{"compound": "orthorhombic YCo2Zn10", "space_group": "Fmmm", "method": "r2SCAN+DMFT at 600 K with a fixed double counting, paramagnetic", "computed paramagnetic-phase band gap from dynamical mean-field theory [eV]": 0.0}
{"compound": "rhombohedral SnTe", "method": "r2SCAN+rVV10", "shear modulus [GPa]": 24, "Young's modulus of elasticity [GPa]": 60, "observed": "SnTe (Fm-3m): shear modulus = 20.8 GPa (isotropic average of measured elastic constants), Young's modulus = 51.2 GPa (ultrasonic pulse echo)"}